DFT results

We ran PBEsol on Bi_Pb in ScPb2TaO6 (#25) (1/8 substitution) and found that its substitution energy E_sub is 1.40 eV.

When the (110) surface of ordered CuIn0.5Al1.5 (#42) (slab thickness = 6.6 Å) is calculated with PBE, the ⟨dNN⟩ is 2.568 angstrom, the separation of the film's two opposite outermost atomic planes is 5.248 angstrom and the minimum distance between any two atoms is 2.485 angstrom.

When arsenic triselenide (#12) is calculated with PBE+D3(BJ), the average spacing between adjacent layers is 6.585 angstrom.

We ran PBE on the (110) surface of TiCrN2 (#123) (slab thickness = 4.2 Å) and found that its WF is 3.25 eV.

We ran PBEsol on the (101) surface of SrCo2P2 (#139) (slab thickness = 10.6 Å) and found that its surface formation energy is 1.30 J m-2.

When Sc2InAlN4 (Pmm2) is calculated with r²SCAN, the cell parameter a is 3.147 angstrom, the b is 4.496 angstrom, the c is 6.255 angstrom, the mass density is 5.400 g cm⁻³, the ⟨dNN⟩ is 2.175 angstrom and the mean nearest-neighbour (NN) distance of aluminum for a coordination number of 6 is 2.175 angstrom.

When the (11-20) surface of CoNi2Si6 (#164) (slab thickness = 7.5 Å) is calculated with PET-OMat-S (machine-learned potential), the surface formation energy is 1.37 J m-2.

When PtPdSi2 (#26) is calculated with SevenNet-0 (machine-learned potential) (remark: without LO-TO splitting), the highest optical phonon frequency at Γ is 324 1/cm.

We ran PBEsol on P_C in ZrTaC2 (#166) (1/14 substitution) and found that its DOS within ~0.4 eV of EF is 0.290 states/eV per atom.

When the (100) surface of HfPtGe2 (Pmn21) (3.8 Å film) is calculated with PBEsol, the ⟨dNN⟩ is 2.530 angstrom, the separation of the film's two opposite outermost atomic planes is 2.237 angstrom and the minimum distance between any two atoms is 2.464 angstrom.

We ran PBE on the (100) surface of CoPdNi (I4mm) (6.6 Å film) and found that its net magnetic moment μ is 1.02 μB per atom.

When Si4CGe3 (#38) is calculated with PBE, the DOS within ~0.4 eV of EF is 0.138 states/eV per atom.

We ran PBEsol on the (110) surface of full-Heusler Co2FeAl (slab thickness = 8.0 Å) and found that its net magnetic moment μ is 1.19 μB per atom.

When a thin (0001)-oriented layer of lithium bismuthide (ca. 8 Å thick, outermost lithium exchanged for silver) is calculated with PBEsol+D3(BJ), the WF is 3.44 eV.

We ran PBEsol on B4Ge (#8) and found that its mean nearest-neighbour (NN) distance of germanium for a coordination number of 4 is 2.101 angstrom.

When neutral Va_Ta in TaWMo2 (#225) (32-atom supercell, referenced to the pure elements) is calculated with MACE-MPA-0 (machine-learned potential), the formation enthalpy is 3.81 eV.

Experimentally, Nb2O5 (monoclinic) has a formation enthalpy of -1897 kJ/mol (298 K). We ran PBE on niobium pentoxide (#59) (remark: doubtful: it includes the strain energy of another functional's geometry) and found that its ΔHf is -2.70 eV/atom.

When the (10-10) surface of cobalt(II) selenide (#194) (slab thickness = 6.2 Å) is calculated with PBE, the WF is 4.75 eV.

We ran r²SCAN on Si5C (I-4m2) and found that its cell parameter a is 3.580 angstrom, its c is 15.43 angstrom, its mass density is 2.559 g cm⁻³, its ⟨dNN⟩ is 2.168 angstrom and its shortest distance between non-H atoms is 2.050 angstrom.

When a thin (110)-oriented layer of NaLiGaH2 (~8 Å thick, indexed on the ordered crystal's axes) is calculated with rev-vdW-DF2, the WF is 2.41 eV.

We ran PBE0@PBE on the (001) surface of LaLuO3 (P21/m) (13.3 Å film) and found that its ionization potential (IP) is 5.67 eV.

We ran r²SCAN on MgZnSnGeO6 (#146) (remark: doubtful: it includes the strain energy of another functional's geometry) and found that its alloy formation enthalpy from the R3 parent compounds MgZnGe2O6 and MgZnSn2O6 is 9.046 meV per atom.

When Al_Si (site 2 of 4) in Ti3PtSi4 (#6) (dopant: Al, 12.5%) is calculated with PBE, the DOS within ~0.4 eV of EF is 0.571 states/eV per atom.

We ran PET-OMAD-S (machine-learned potential) on Ca4SiBr4 (P-43m) and found that its ΔHf is -1.35 eV/atom.

We ran PBE on Li_Ni (site 5 of 6) in Mn2FeCo3Ni6 (#25) (dopant: Li, 16.7%) and found that its cell parameter a is 3.601 angstrom, its b is 3.518 angstrom, its c is 10.73 angstrom, its average distance from the dopant site to its 12 nearest neighbors is 2.535 angstrom and its relative change in volume per atom is 0.873 %.

In the lab, InP (F-43m) shows a volume of 25.27 Å³/atom (diffraction). We ran PBE+D4 on wurtzite indium phosphide and found that its V/N is 25.6 Å³ per atom.

When neutral Nb_W in NbWSe4 (#187) (supercell of 24 atoms) is calculated with rev-vdW-DF2, the DOS within ~0.4 eV of EF is 0.590 states/eV per atom.

When Nb substituting for W in ZnWO4 (P2/c) (1 in 4) is calculated with optB88-vdW, the net spin magnetisation per cell is 0.962 μ_B and the maximum local spin moment is 0.097 μ_B.

We ran PBE on the (010) surface of ordered Hf0.5Ti0.5Si2 (#38) (slab thickness = 3.6 Å) and found that its WF is 4.58 eV.

When Zn2SiGeN4 (#7) is calculated with PBEsol, the average electron effective mass is 0.26 mₑ.

We ran PBEsol on S_As (site 2 of 2) in In3PAsSb (#156) (dopant: S, 16.7%) and found that its cell parameter a is 4.379 angstrom, its c is 21.25 angstrom, its average distance from the dopant site to its 4 nearest neighbors is 2.679 angstrom and its relative change in volume per atom is 0.284 %.

When a free-standing 2D crystal of Mo3Se5S is calculated with WC (remark: doubtful), the electron affinity (EA) is 4.09 eV.